DFT results

* h-WO3 (space group P6/mmm, No. 191): GGA-PBEsol computed band gap 0.59 eV [experiment: WO3 (P6/mmm): band gap = 2.81 eV (nanostructure, UV-vis diffuse reflectance)]
* HfCu3TlSe4 (space group P-43m, No. 215): HSE06 computed smallest direct gap 2.615 eV
* 2H-SnS2, under 1.5 GPa pressure: GW (G0W0 from PBE) computed band gap 1.83 eV [experiment: SnS2 (P-3m1) at ambient pressure: band gap = 2.2 eV (298 K, direct)]
* PtPdFeMn (space group Pmm2, No. 25): PET-OMat-S (machine-learned potential) (remark: not the ground state) bulk modulus 157 GPa
* Pb2Cs2Cl3Br3 (space group P4mm, No. 99), under 1 GPa pressure: GGA-PBEsol change in volume -4.337 %
* Ga3PAs2 (space group P3m1, No. 156): r²SCAN computed band gap 1.28 eV
* CdI2-type FeI2, (0001) in-plane biaxial strain of -3%: LDA computed band gap 0.00 eV
* NbLaMg2O6 (space group Fm-3m, No. 225): SevenNet-l3i5 (machine-learned potential) lowest optical phonon at the zone centre (negative if imaginary) -273.7 cm⁻¹
* wurtzite-derived ZnSiN2, -1% uniaxial deformation along [010]: GGA-PBEsol computed smallest direct gap 3.653 eV
* lonsdaleite (C), (0001) in-plane biaxial strain of -2%: GGA-PBE computed band gap 3.13 eV [experiment: unstrained C (diamond): band gap = 5.5 eV (indirect, CVD diamond, EELS)]
* L12 ScGa3 (space group Pm-3m): GGA-PBE lowest optical phonon at the zone centre (negative if imaginary) 123.6 cm⁻¹
* HfO2 (space group P42/nmc): PET-OMAD-S (machine-learned potential) (remark: without LO-TO splitting) highest zone-center phonon 655 cm-1 [experiment: HfO2 (P21/c): highest zone-centre phonon = 773 cm⁻¹ (Raman scattering)]